Relaxed structures from a DFT study of As on Sb's site in Sb2S3 (Pnma)

They can include metastable forms and reference structures, such as a clean host or a free molecule. Learned potentials proposed many of the starting structures, and made any amorphous part.

A periodic cell (AsS36Sb23), relaxed in r2SCAN+rVV10 with forces of up to 0.15 eV/Å left:
60
Lattice="0 0 -11.2231 0 -11.4668 0 -11.522 0 0" pbc="T T T"
Sb -7.756 -10.27 -11.188
Sb -3.793 -10.271 -11.183
Sb -5.759 -6.927 -10.502
Sb -9.585 -6.9 -10.43
Sb -1.92 -6.9 -10.435
S -9.626 -1.411 -10.18
S -5.785 -1.44 -10.174
S -1.943 -1.419 -10.179
S -9.624 -9.171 -9.492
S -5.759 -9.186 -9.482
S -1.898 -9.172 -9.502
Sb -7.713 -2.538 -8.93
Sb -3.848 -2.542 -8.926
Sb -0.017 -2.518 -8.919
S -7.669 -6.253 -8.71
S -3.836 -6.261 -8.714
S -11.519 -6.236 -8.695
S -7.692 -0.54 -7.378
S -3.854 -0.541 -7.378
S -0.012 -0.523 -7.376
Sb -11.503 -8.281 -7.199
Sb -7.662 -8.286 -7.209
Sb -3.826 -8.284 -7.204
S -9.606 -3.454 -6.613
S -5.762 -3.458 -6.609
S -1.919 -3.453 -6.613
S -9.575 -7.184 -5.931
S -5.742 -7.205 -5.931
S -1.904 -7.187 -5.926
Sb -9.611 -1.188 -5.633
Sb -5.773 -1.194 -5.627
Sb -1.934 -1.187 -5.634
Sb -11.513 -4.556 -4.86
Sb -7.671 -4.562 -4.86
Sb -3.835 -4.564 -4.856
S -0.019 -10.002 -4.595
S -7.729 -10.071 -4.522
S -3.835 -10.071 -4.516
S -7.683 -2.298 -3.874
S -3.847 -2.297 -3.873
S -0.005 -2.296 -3.868
Sb -9.621 -8.893 -3.348
Sb -1.934 -8.892 -3.343
Sb -5.778 -8.993 -3.233
S -9.597 -5.202 -3.103
S -5.756 -5.218 -3.105
S -1.912 -5.201 -3.102
S -5.769 -10.978 -1.725
S -9.734 -10.879 -1.732
S -1.799 -10.886 -1.732
Sb -9.587 -3.191 -1.576
Sb -5.747 -3.199 -1.585
Sb -1.906 -3.189 -1.573
S -7.683 -8.025 -1.001
S -3.845 -8.03 -1.008
S 0 -8.015 -1.036
As -0.019 -10.13 -0.268
S -11.502 -4.289 -0.316
S -7.663 -4.299 -0.314
S -3.823 -4.299 -0.314

A periodic cell (AsS36Sb23, charge +2), relaxed in r2SCAN+rVV10 with forces of up to 0.12 eV/Å left:
60
Lattice="0 0 -11.2231 0 -11.4668 0 -11.522 0 0" pbc="T T T"
As -10.901 -10.557 -11.086
Sb -3.607 -10.198 -11.018
Sb -5.768 -6.92 -10.592
Sb -9.614 -6.946 -10.347
Sb -1.979 -6.879 -10.347
S -9.659 -1.399 -10.205
S -5.81 -1.431 -10.207
S -1.986 -1.407 -10.205
S -9.587 -9.341 -9.577
S -5.732 -9.136 -9.421
S -1.92 -9.16 -9.34
Sb -7.697 -2.481 -8.889
Sb -3.866 -2.524 -8.929
Sb -0.062 -2.492 -8.92
S -7.855 -6.317 -8.743
S -3.803 -6.212 -8.691
S -11.456 -6.29 -8.625
Sb -3.901 -8.348 -7.353
S -7.727 -0.483 -7.378
S -3.895 -0.508 -7.404
S -0.044 -0.497 -7.391
Sb -11.427 -8.347 -7.143
Sb -7.693 -8.329 -7.071
S -5.815 -3.413 -6.652
S -1.954 -3.421 -6.676
S -9.634 -3.418 -6.636
S -1.88 -7.227 -5.995
S -5.814 -7.145 -6.027
S -9.59 -7.209 -5.797
Sb -1.977 -1.17 -5.668
Sb -9.65 -1.172 -5.63
Sb -5.801 -1.163 -5.633
Sb -7.704 -4.531 -4.887
Sb -3.865 -4.529 -4.877
Sb -0.007 -4.516 -4.894
S -3.851 -10.02 -4.607
S -0.051 -10.007 -4.557
S -7.748 -9.976 -4.477
S -7.713 -2.276 -3.876
S -3.895 -2.271 -3.91
S -0.04 -2.266 -3.891
Sb -2.001 -8.618 -3.752
Sb -9.679 -8.873 -3.273
Sb -5.759 -8.919 -3.23
S -9.638 -5.2 -3.143
S -5.777 -5.219 -3.145
S -1.951 -5.181 -3.146
S -5.609 -10.969 -1.811
S -9.492 -10.974 -1.681
S -1.627 -10.389 -1.596
Sb -9.629 -3.21 -1.609
Sb -5.794 -3.234 -1.588
Sb -1.932 -3.209 -1.557
S -0.419 -8.786 -1.083
S -7.567 -8.07 -0.997
S -3.84 -7.948 -0.872
S -7.72 -4.318 -0.325
S -3.843 -4.324 -0.307
S -0.016 -4.314 -0.321
Sb -7.373 -10.389 -0.08

A periodic cell (AsS36Sb23, charge -2), relaxed in r2SCAN+rVV10 with forces of up to 0.12 eV/Å left:
60
Lattice="0 0 -11.2231 0 -11.4668 0 -11.522 0 0" pbc="T T T"
Sb -3.814 -10.326 -11.204
Sb -7.812 -10.226 -11.094
Sb -5.719 -6.941 -10.473
Sb -1.879 -6.939 -10.392
Sb -9.548 -6.73 -10.435
S -9.608 -1.431 -10.281
S -5.758 -1.491 -10.217
S -1.977 -1.509 -10.203
S -5.755 -9.212 -9.458
S -9.581 -9.149 -9.451
S -1.882 -9.203 -9.445
Sb -11.495 -2.622 -8.965
Sb -7.726 -2.609 -9.007
Sb -3.861 -2.59 -8.807
S -7.642 -6.251 -8.661
S -3.827 -6.316 -8.66
S -11.492 -6.273 -8.641
S -11.464 -0.523 -7.512
S -7.737 -0.533 -7.512
S -3.873 -0.476 -7.492
Sb -11.468 -8.361 -7.228
Sb -7.669 -8.32 -7.222
Sb -3.819 -8.346 -7.161
S -1.873 -3.387 -6.8
S -5.827 -3.412 -6.741
S -9.593 -3.475 -6.61
S -5.728 -7.251 -5.904
S -1.87 -7.261 -5.918
S -9.564 -7.239 -5.919
Sb -9.609 -1.179 -5.714
Sb -5.793 -1.156 -5.73
Sb -1.891 -1.151 -5.745
Sb -3.832 -4.566 -4.866
Sb -7.67 -4.482 -4.786
Sb -0.029 -4.501 -4.759
S -0.005 -10.022 -4.565
S -7.717 -10.081 -4.465
S -3.816 -10.077 -4.497
S -3.833 -2.185 -4.189
S -0.057 -2.184 -3.966
S -7.653 -2.198 -3.926
Sb -1.918 -8.87 -3.367
Sb -9.609 -8.867 -3.336
Sb -5.766 -8.975 -3.206
S -9.634 -5.179 -3.117
S -5.62 -5.068 -3.11
S -2.023 -5.073 -3.104
S -5.725 -10.972 -1.71
S -9.739 -10.853 -1.705
S -1.786 -10.875 -1.717
Sb -5.343 -2.977 -1.428
Sb -9.594 -3.241 -1.317
Sb -2.32 -2.972 -1.34
S -11.51 -7.997 -1.012
S -7.66 -8.021 -0.994
S -3.822 -8.048 -0.964
As 0 -10.118 -0.257
S -7.755 -4.412 -0.209
S -3.859 -4.498 -0.092
S -11.354 -4.423 -0.104

A periodic cell (AsS36Sb23), relaxed in r2SCAN+rVV10:
60
Lattice="0 0 -11.2231 0 -11.4668 0 -11.522 0 0" pbc="T T T"
Sb -3.84 -10.283 -11.22
Sb -0.01 -10.299 -11.211
Sb -9.586 -6.919 -10.481
Sb -1.933 -6.915 -10.483
Sb -5.759 -6.892 -10.447
S -9.628 -1.453 -10.172
S -5.787 -1.441 -10.183
S -1.942 -1.445 -10.173
S -9.604 -9.168 -9.47
S -1.925 -9.172 -9.482
S -5.762 -9.147 -9.425
Sb -7.699 -2.537 -8.911
Sb -3.861 -2.532 -8.912
Sb -0.019 -2.541 -8.889
S -7.7 -6.231 -8.712
S -3.819 -6.235 -8.706
S 0 -6.244 -8.695
S -7.69 -0.527 -7.383
S -3.856 -0.525 -7.383
S -0.011 -0.525 -7.383
Sb -7.714 -8.267 -7.233
Sb -3.791 -8.272 -7.217
As -11.507 -8.01 -7.219
S -9.602 -3.44 -6.617
S -5.762 -3.443 -6.608
S -1.925 -3.443 -6.617
S -9.726 -7.174 -5.978
S -5.747 -7.21 -5.951
S -1.768 -7.187 -5.967
Sb -9.62 -1.171 -5.631
Sb -5.773 -1.173 -5.627
Sb -1.921 -1.173 -5.632
Sb -11.52 -4.574 -4.864
Sb -7.673 -4.571 -4.869
Sb -3.843 -4.57 -4.865
S -7.717 -10.012 -4.582
S -3.852 -10.011 -4.58
S -0.021 -10.083 -4.545
S -7.689 -2.309 -3.88
S -3.844 -2.307 -3.877
S -0.005 -2.298 -3.881
Sb -9.648 -8.974 -3.295
Sb -1.914 -8.966 -3.302
Sb -5.784 -8.928 -3.321
S -9.597 -5.225 -3.115
S -5.758 -5.216 -3.115
S -1.915 -5.224 -3.113
S -5.771 -10.928 -1.77
S -9.594 -10.961 -1.747
S -1.936 -10.953 -1.744
Sb -9.592 -3.22 -1.585
Sb -5.748 -3.2 -1.589
Sb -1.902 -3.215 -1.587
S -7.676 -8.016 -0.982
S -3.852 -8.013 -0.984
S -0.003 -8.045 -1.002
S -11.504 -4.313 -0.314
S -7.66 -4.303 -0.318
S -3.825 -4.3 -0.319
Sb -7.692 -10.29 -0.002

A periodic cell (AsS36Sb23, charge +2), relaxed in r2SCAN+rVV10 with forces of up to 0.15 eV/Å left:
60
Lattice="0 0 -11.2231 0 -11.4668 0 -11.522 0 0" pbc="T T T"
Sb -3.831 -10.283 -11.156
Sb -9.148 -6.567 -10.727
Sb -1.742 -7.05 -10.63
Sb -5.496 -6.818 -10.341
S -5.842 -1.403 -10.176
S -1.981 -1.411 -10.191
S -9.668 -1.389 -10.138
S -1.927 -9.311 -9.6
S -5.659 -9.119 -9.4
S -9.995 -8.617 -9.338
Sb -7.741 -2.504 -8.882
Sb -3.916 -2.502 -8.935
Sb -0.053 -2.509 -8.92
S -11.203 -7.007 -8.808
S -7.594 -6.178 -8.716
S -3.666 -6.249 -8.655
S -3.884 -0.525 -7.355
Sb -7.761 -8.305 -7.268
Sb -3.809 -8.345 -7.291
S -7.722 -0.516 -7.334
S -0.067 -0.524 -7.343
As -0.012 -8.467 -6.612
S -9.641 -3.452 -6.603
S -5.793 -3.46 -6.598
S -1.976 -3.462 -6.576
S -5.759 -7.266 -6.011
S -9.705 -7.22 -5.886
S -1.738 -7.202 -5.92
Sb -9.635 -1.206 -5.597
Sb -5.809 -1.198 -5.601
Sb -1.958 -1.19 -5.645
Sb -7.725 -4.564 -4.873
Sb -3.881 -4.575 -4.862
Sb -0.052 -4.55 -4.817
S -7.715 -9.979 -4.663
S -3.869 -10.04 -4.511
S -0.015 -9.942 -4.534
S -7.723 -2.316 -3.866
S -3.915 -2.348 -3.803
S -0.038 -2.292 -3.809
Sb -5.781 -8.845 -3.481
Sb -9.547 -8.841 -3.339
Sb -1.984 -8.844 -3.208
S -5.812 -5.251 -3.117
S -9.624 -5.206 -3.079
S -1.949 -5.232 -3.085
S -9.558 -10.932 -1.884
S -1.909 -10.961 -1.809
S -5.882 -10.884 -1.819
Sb -9.65 -3.187 -1.58
Sb -5.729 -3.234 -1.638
Sb -1.927 -3.209 -1.574
S 0.001 -8.055 -1.105
S -3.805 -8.017 -0.996
S -7.591 -7.908 -1.029
S -7.717 -4.282 -0.267
S -3.852 -4.306 -0.3
S -0.018 -4.294 -0.278
Sb -7.683 -10.269 -0.241
Sb -0.061 -10.343 -0.122

A periodic cell (AsS36Sb23, charge -2), relaxed in r2SCAN+rVV10:
60
Lattice="0 0 -11.2231 0 -11.4668 0 -11.522 0 0" pbc="T T T"
Sb -1.909 -6.94 -10.637
Sb -9.566 -7.023 -10.429
Sb -5.771 -6.991 -10.438
S -9.602 -1.436 -10.101
S -5.784 -1.425 -10.101
S -1.931 -1.411 -10.111
S -1.986 -9.281 -9.858
S -5.697 -9.268 -9.551
S -9.659 -9.287 -9.538
S -3.693 -6.32 -8.785
Sb -7.692 -2.567 -8.845
Sb -3.858 -2.522 -8.848
Sb -0.014 -2.512 -8.827
S -0.203 -6.39 -8.741
S -7.673 -6.27 -8.747
S -7.67 -0.567 -7.316
S -11.51 -0.502 -7.327
S -3.829 -0.514 -7.323
Sb -3.333 -8.271 -7.211
As -0.547 -8.081 -7.17
Sb -7.616 -8.205 -6.967
S -9.595 -3.465 -6.556
S -5.726 -3.441 -6.574
S -1.902 -3.408 -6.541
S -5.739 -7.081 -5.869
S -9.337 -7.01 -5.715
S -1.859 -6.913 -5.707
Sb -1.881 -1.117 -5.613
Sb -9.518 -1.205 -5.519
Sb -5.763 -1.201 -5.527
Sb -7.753 -4.734 -4.861
Sb -3.901 -4.535 -4.79
Sb -0.045 -4.532 -4.783
S -7.717 -10.041 -4.695
S -0.009 -9.95 -4.653
S -3.83 -9.981 -4.602
S -11.505 -2.262 -3.793
S -7.676 -2.304 -3.836
S -3.851 -2.265 -3.811
Sb -9.596 -8.847 -3.472
Sb -5.763 -8.899 -3.38
Sb -1.893 -8.938 -3.265
S -9.593 -5.192 -3.034
S -5.746 -5.209 -3.039
S -1.917 -5.139 -3.02
S -5.872 -10.964 -1.909
S -1.91 -11.025 -1.899
S -9.553 -10.947 -1.889
Sb -5.744 -3.17 -1.561
Sb -9.549 -3.146 -1.562
Sb -1.885 -3.126 -1.498
S -3.945 -8.09 -1.213
S -11.472 -8.074 -1.147
S -7.7 -7.985 -0.959
S -7.643 -4.269 -0.279
S -11.479 -4.243 -0.273
S -3.811 -4.24 -0.266
Sb -11.498 -10.345 -0.16
Sb -7.734 -10.314 -0.082
Sb -3.887 -10.333 -0.147

A periodic cell (AsS36Sb23, charge -1, atomic moments summing to 0.5 μB), relaxed in r2SCAN+rVV10 with forces of up to 0.12 eV/Å left:
60
Lattice="0 0 -11.2231 0 -11.4668 0 -11.522 0 0" pbc="T T T"
Sb -5.764 -6.925 -10.466
Sb -1.905 -6.939 -10.534
Sb -9.566 -6.958 -10.439
S -1.936 -1.431 -10.152
S -9.613 -1.438 -10.137
S -5.78 -1.441 -10.137
S -1.945 -9.213 -9.592
S -9.638 -9.218 -9.5
S -5.724 -9.193 -9.512
Sb -7.69 -2.559 -8.88
Sb -3.861 -2.541 -8.878
Sb -0.02 -2.525 -8.875
S -3.815 -6.259 -8.762
S -7.674 -6.269 -8.719
S -0.063 -6.28 -8.695
S -7.682 -0.552 -7.351
S -11.514 -0.514 -7.36
S -3.832 -0.524 -7.362
Sb -3.795 -8.254 -7.197
As -0.197 -7.999 -7.183
Sb -7.653 -8.246 -7.052
S -9.595 -3.459 -6.576
S -5.738 -3.443 -6.612
S -1.905 -3.429 -6.584
S -1.898 -7.112 -5.964
S -5.666 -7.144 -5.936
S -9.311 -7.063 -5.737
Sb -9.568 -1.185 -5.578
Sb -5.76 -1.196 -5.593
Sb -1.897 -1.146 -5.634
Sb -7.752 -4.613 -4.846
Sb -0.032 -4.554 -4.841
Sb -3.874 -4.548 -4.83
S -7.688 -10.054 -4.614
S -11.508 -9.983 -4.626
S -3.846 -10.002 -4.588
S -7.68 -2.281 -3.842
S -3.845 -2.286 -3.848
S 0.001 -2.291 -3.85
Sb -9.593 -8.881 -3.417
Sb -5.755 -8.962 -3.276
Sb -1.889 -8.958 -3.279
S -9.596 -5.179 -3.074
S -5.743 -5.223 -3.078
S -1.913 -5.195 -3.081
S -5.801 -10.973 -1.8
S -1.916 -10.979 -1.816
S -9.583 -10.938 -1.812
Sb -9.57 -3.152 -1.562
Sb -5.739 -3.199 -1.585
Sb -1.895 -3.18 -1.546
S -3.87 -8.054 -1.093
S -11.517 -8.039 -1.067
S -7.698 -8.015 -0.984
S -11.489 -4.28 -0.302
S -7.658 -4.28 -0.306
S -3.808 -4.281 -0.298
Sb -11.503 -10.296 -0.059
Sb -7.737 -10.305 -0.045
Sb -3.836 -10.285 -0.005

A periodic cell (AsS36Sb23, charge +1, atomic moments summing to 0.5 μB), relaxed in r2SCAN+rVV10 with forces of up to 0.12 eV/Å left:
60
Lattice="0 0 -11.2231 0 -11.4668 0 -11.522 0 0" pbc="T T T"
Sb -3.86 -10.265 -11.133
Sb -9.168 -6.604 -10.679
Sb -1.719 -7.035 -10.63
Sb -5.495 -6.847 -10.359
S -5.836 -1.416 -10.175
S -1.974 -1.426 -10.179
S -9.669 -1.418 -10.149
S -1.908 -9.308 -9.644
S -5.679 -9.156 -9.486
S -10.058 -8.558 -9.268
Sb -7.738 -2.536 -8.899
Sb -3.91 -2.534 -8.943
Sb -0.053 -2.543 -8.927
S -11.253 -6.917 -8.806
S -3.645 -6.283 -8.682
S -7.551 -6.183 -8.725
S -7.726 -0.534 -7.363
S -3.886 -0.543 -7.374
S -0.054 -0.544 -7.366
Sb -7.702 -8.267 -7.175
Sb -3.732 -8.308 -7.159
S -9.64 -3.468 -6.605
S -5.796 -3.473 -6.604
S -1.973 -3.467 -6.59
As -0.06 -8.483 -6.461
S -5.69 -7.225 -5.977
S -9.726 -7.247 -5.883
S -1.891 -7.193 -5.823
Sb -1.965 -1.195 -5.658
Sb -9.637 -1.208 -5.628
Sb -5.81 -1.208 -5.626
Sb -7.729 -4.578 -4.858
Sb -3.879 -4.575 -4.853
Sb -0.044 -4.563 -4.815
S -7.677 -9.966 -4.7
S -3.867 -10.069 -4.497
S -11.517 -9.952 -4.546
S -7.718 -2.319 -3.863
S -3.902 -2.326 -3.821
S -0.038 -2.297 -3.83
Sb -5.782 -8.847 -3.482
Sb -9.535 -8.829 -3.38
Sb -2.038 -8.855 -3.184
S -9.628 -5.198 -3.076
S -5.803 -5.234 -3.103
S -1.95 -5.215 -3.074
S -9.56 -10.93 -1.933
S -1.881 -10.978 -1.824
S -5.897 -10.889 -1.818
Sb -9.636 -3.162 -1.576
Sb -5.736 -3.2 -1.633
Sb -1.925 -3.188 -1.575
S -11.487 -8.038 -1.13
S -3.813 -8.038 -1.045
S -7.616 -7.908 -1.043
Sb -7.699 -10.257 -0.252
S -7.704 -4.26 -0.294
S -3.849 -4.29 -0.309
S -0.015 -4.286 -0.297
Sb -0.062 -10.32 -0.155

A periodic cell (AsS36Sb23, charge +2), relaxed in r2SCAN+rVV10 with forces of up to 0.16 eV/Å left:
60
Lattice="0 0 -11.2231 0 -11.4668 0 -11.522 0 0" pbc="T T T"
Sb -5.775 -6.894 -10.504
Sb -1.91 -6.875 -10.431
Sb -9.596 -6.793 -10.391
S -1.936 -1.379 -10.265
S -9.627 -1.391 -10.216
S -5.798 -1.422 -10.235
S -9.766 -9.242 -9.683
S -5.702 -9.215 -9.528
S -1.925 -9.141 -9.462
Sb -7.712 -2.53 -8.979
Sb -3.831 -2.489 -8.997
Sb -0.038 -2.495 -8.982
S -7.716 -6.429 -8.7
S -11.506 -6.258 -8.678
S -3.868 -6.272 -8.698
Sb -3.793 -8.408 -7.448
S -7.681 -0.561 -7.382
S -3.852 -0.531 -7.391
S -0.015 -0.532 -7.383
Sb -11.482 -8.345 -7.168
Sb -7.676 -8.458 -6.997
S -5.752 -3.496 -6.657
S -1.926 -3.499 -6.666
S -9.606 -3.476 -6.648
S -1.899 -7.264 -5.988
S -5.712 -7.422 -5.915
S -9.559 -7.18 -5.905
Sb -5.771 -1.249 -5.659
Sb -1.91 -1.248 -5.68
Sb -9.599 -1.228 -5.645
Sb -11.502 -4.576 -4.914
Sb -7.686 -4.595 -4.915
Sb -3.844 -4.618 -4.935
S -11.516 -9.944 -4.565
S -7.753 -9.987 -4.469
S -3.709 -10.22 -4.141
S -3.847 -2.393 -3.891
S -7.683 -2.342 -3.898
S -0.011 -2.332 -3.898
Sb -1.823 -8.63 -3.457
Sb -9.633 -8.78 -3.332
S -5.766 -5.29 -3.155
S -1.903 -5.272 -3.154
Sb -5.89 -8.815 -3.058
S -9.597 -5.23 -3.143
S -2.616 -10.946 -2.518
S -5.857 -10.954 -1.737
S -9.71 -10.832 -1.716
Sb -5.752 -3.279 -1.642
Sb -1.918 -3.271 -1.612
Sb -9.595 -3.229 -1.614
S -0.051 -8.003 -1.054
S -7.67 -8.04 -1.02
S -3.881 -7.989 -1.043
S -11.493 -4.328 -0.318
S -7.683 -4.336 -0.323
S -3.835 -4.343 -0.323
As -11.277 -10.004 -0.078
Sb -7.729 -10.351 -0.039
Sb -3.926 -10.246 -0.046

A periodic cell (AsS36Sb23, charge -2), relaxed in r2SCAN+rVV10 with forces of up to 0.12 eV/Å left:
60
Lattice="0 0 -11.2231 0 -11.4668 0 -11.522 0 0" pbc="T T T"
Sb -9.76 -7.336 -10.47
Sb -5.845 -6.872 -10.363
Sb -2.046 -6.828 -10.324
S -9.645 -1.405 -10.166
S -5.799 -1.438 -10.132
S -1.96 -1.427 -10.123
S -1.851 -9.131 -9.549
S -5.727 -9.137 -9.4
S -9.324 -9.228 -8.916
Sb -3.862 -2.572 -8.88
Sb -7.737 -2.525 -8.906
Sb -0.024 -2.542 -8.901
S -0.06 -6.275 -8.67
S -7.608 -6.153 -8.615
S -3.829 -6.192 -8.616
S -3.857 -0.562 -7.354
S -7.691 -0.524 -7.367
S -0.001 -0.53 -7.361
Sb -7.645 -8.228 -7.283
Sb -0.008 -8.266 -7.131
Sb -3.785 -8.226 -6.97
S -5.773 -3.479 -6.574
S -9.599 -3.441 -6.583
S -1.913 -3.425 -6.61
S -9.612 -7.165 -5.927
S -1.848 -7.127 -5.8
S -5.465 -7.028 -5.66
Sb -5.685 -1.151 -5.568
Sb -1.905 -1.191 -5.582
Sb -9.578 -1.149 -5.648
Sb -3.954 -4.581 -4.868
Sb -7.723 -4.521 -4.852
Sb -0.054 -4.558 -4.795
S -4.174 -10.174 -4.749
S -7.785 -10.09 -4.59
S -11.518 -9.992 -4.517
S -3.849 -2.249 -3.851
S -7.71 -2.284 -3.825
S -0.031 -2.271 -3.849
Sb -5.836 -8.984 -3.409
Sb -9.606 -8.826 -3.414
Sb -1.975 -8.975 -3.151
S -9.623 -5.16 -3.065
S -5.771 -5.152 -3.069
S -1.93 -5.186 -3.059
S -5.784 -10.98 -1.759
S -1.965 -11.018 -1.794
S -9.619 -10.703 -1.664
S -0.27 -7.872 -1.579
Sb -1.895 -3.17 -1.55
Sb -5.761 -3.123 -1.57
Sb -9.594 -3.149 -1.521
S -3.859 -8.019 -0.997
S -7.675 -8 -0.853
S -11.5 -4.269 -0.264
S -7.664 -4.273 -0.304
S -3.836 -4.252 -0.304
As -11.173 -9.569 -0.212
Sb -7.493 -10.311 -0.015
Sb -3.603 -10.266 -0.016

A periodic cell (AsS36Sb23, charge -2), relaxed in r2SCAN+rVV10:
60
Lattice="0 0 -11.2231 0 -11.4668 0 -11.522 0 0" pbc="T T T"
Sb -3.67 -10.221 -11.115
Sb -5.718 -6.911 -10.569
Sb -9.593 -6.916 -10.465
Sb -1.92 -6.714 -10.527
S -1.938 -1.463 -10.227
S -9.611 -1.412 -10.192
S -5.866 -1.431 -10.143
S -1.899 -9.153 -9.555
S -9.605 -9.168 -9.49
S -5.736 -9.185 -9.539
Sb -3.797 -2.661 -8.877
Sb -0.074 -2.635 -8.941
S -7.657 -6.282 -8.738
S -3.826 -6.295 -8.729
S -0.009 -6.266 -8.701
Sb -7.714 -2.646 -8.69
S -3.879 -0.53 -7.506
S 0 -0.546 -7.491
S -7.739 -0.529 -7.44
Sb -11.505 -8.365 -7.304
Sb -7.646 -8.358 -7.312
Sb -3.786 -8.364 -7.292
S -1.953 -3.435 -6.863
S -9.643 -3.469 -6.762
S -5.783 -3.431 -6.837
S -9.583 -7.292 -6.014
S -5.719 -7.311 -6.004
S -1.899 -7.277 -5.966
Sb -1.957 -1.24 -5.758
Sb -9.679 -1.251 -5.682
Sb -5.761 -1.251 -5.676
Sb -7.662 -4.743 -4.763
Sb -11.449 -4.641 -4.751
Sb -3.9 -4.676 -4.707
S -7.731 -10.079 -4.585
S -0.025 -10.052 -4.632
S -3.839 -10.119 -4.525
S -7.67 -2.355 -4.079
S -3.875 -2.303 -4.034
S -0.05 -2.31 -3.995
Sb -9.626 -8.852 -3.475
Sb -1.932 -8.903 -3.421
Sb -5.785 -8.967 -3.32
S -9.578 -5.23 -3.152
S -5.781 -5.234 -3.114
S -1.948 -5.244 -3.092
S -5.795 -10.951 -1.776
S -9.706 -10.86 -1.805
S -1.758 -10.883 -1.753
Sb -1.942 -3.269 -1.287
Sb -9.208 -2.613 -1.179
S -11.495 -8.011 -1.087
Sb -6.263 -2.588 -1.143
S -7.674 -8.021 -1.04
S -3.83 -8.021 -1.043
As -11.508 -10.137 -0.352
S -7.73 -4.393 -0.244
S -0.074 -4.399 -0.227
Sb -7.686 -10.312 -0.077
S -3.729 -4.432 -0.127

A periodic cell (AsS72Sb47), relaxed in r2SCAN+rVV10:
120
Lattice="0 11.4668 -11.2231 0 -11.4668 -11.2231 -11.522 0 -11.2231" pbc="T T T"
Sb -9.606 -1.16 -28.076
S -11.521 1.447 -26.997
S -7.674 1.454 -27.001
S -7.676 -2.286 -26.314
Sb -9.595 2.544 -25.739
S -9.602 -5.205 -25.551
S -9.602 6.266 -25.547
S -9.6 0.522 -24.218
S -5.741 0.519 -24.197
Sb -9.603 -3.187 -24.023
Sb -5.762 -3.183 -24.033
S -7.667 3.436 -23.452
S -7.678 -4.276 -22.76
S -7.683 7.193 -22.758
Sb -7.652 1.147 -22.504
Sb -3.763 1.245 -22.348
Sb -9.602 4.556 -21.688
Sb -5.751 4.568 -21.707
Sb -9.585 -6.885 -21.637
S -9.599 -1.438 -21.393
S -5.755 -1.425 -21.395
S -1.917 -1.403 -21.401
S -9.603 10.063 -21.402
S -9.604 -9.151 -20.681
S -9.602 2.3 -20.695
S -5.737 2.297 -20.713
S -1.917 2.312 -20.683
Sb -11.521 -2.53 -20.128
Sb -7.67 -2.523 -20.127
Sb -3.823 -2.517 -20.146
Sb -7.694 8.949 -20.147
Sb -11.52 8.971 -20.146
S -3.845 -6.258 -19.944
S -7.672 -6.226 -19.921
S -11.52 5.232 -19.94
S -7.672 5.21 -19.945
S -3.848 5.241 -19.921
S -7.676 -0.503 -18.606
S -3.835 -0.505 -18.606
S 0.001 -0.495 -18.595
S -7.686 10.962 -18.605
Sb -11.521 3.186 -18.453
Sb -7.687 -8.273 -18.423
Sb -7.667 3.204 -18.419
Sb -3.832 3.194 -18.422
Sb 0.001 3.191 -18.388
S -9.603 -3.428 -17.845
S -5.759 -3.429 -17.84
S -1.921 -3.428 -17.836
S -9.603 8.039 -17.835
S -5.764 8.038 -17.839
S -1.925 -7.178 -17.161
S -9.595 4.289 -17.162
S -9.6 -7.181 -17.137
S -5.754 -7.177 -17.144
S -5.764 4.291 -17.144
S -1.923 4.287 -17.135
Sb -9.594 -1.161 -16.865
Sb -5.752 -1.166 -16.852
Sb -1.914 -1.16 -16.853
Sb -5.768 10.301 -16.852
Sb -7.68 -4.551 -16.079
Sb -3.844 -4.551 -16.084
Sb -0.002 -4.547 -16.084
Sb -7.683 6.917 -16.083
Sb -3.847 6.915 -16.077
S -11.519 1.489 -15.825
S -3.848 1.454 -15.777
S -3.808 -10.047 -15.734
S -7.712 1.419 -15.734
S -7.68 -2.283 -15.097
S -3.845 -2.287 -15.091
S 0 -2.286 -15.089
S -3.841 9.184 -15.096
Sb -1.909 -8.856 -14.58
Sb -9.611 2.609 -14.575
Sb -5.752 -8.94 -14.483
Sb -5.771 2.526 -14.482
Sb -1.927 2.543 -14.516
S -5.766 -5.207 -14.324
S -1.923 -5.206 -14.328
S -5.758 6.259 -14.324
S -1.922 6.266 -14.322
S -1.786 -10.855 -12.972
S -5.783 0.518 -12.973
S -1.925 0.523 -12.993
S -9.736 0.61 -12.97
Sb -9.604 -3.179 -12.803
Sb -5.763 -3.182 -12.81
Sb -1.923 -3.187 -12.801
Sb -1.921 8.288 -12.803
S -3.821 -8.006 -12.213
S 0 -8.01 -12.247
S -3.854 3.436 -12.228
S 0.001 3.44 -12.224
S -7.699 3.461 -12.21
As -0.004 -10.156 -11.559
S -3.846 -4.276 -11.536
S -0.001 -4.287 -11.541
S -3.839 7.193 -11.534
S 0 7.198 -11.536
Sb -3.878 1.149 -11.277
Sb -0.003 1.178 -11.226
Sb -7.765 1.243 -11.126
Sb -5.764 4.568 -10.484
Sb -1.913 4.558 -10.465
Sb -1.932 -6.887 -10.413
S -5.766 -1.424 -10.171
S -1.924 -1.438 -10.171
S -5.784 2.298 -9.487
S -1.917 2.3 -9.473
Sb -3.848 -2.524 -8.903
S 0.001 -6.246 -8.674
S -3.843 -0.502 -7.383
S 0.001 -0.505 -7.391
Sb -3.851 3.202 -7.196
S -1.921 -3.428 -6.622
Sb -1.925 -1.16 -5.643
Sb -0.003 -4.55 -4.854
S 0.001 -2.285 -3.87
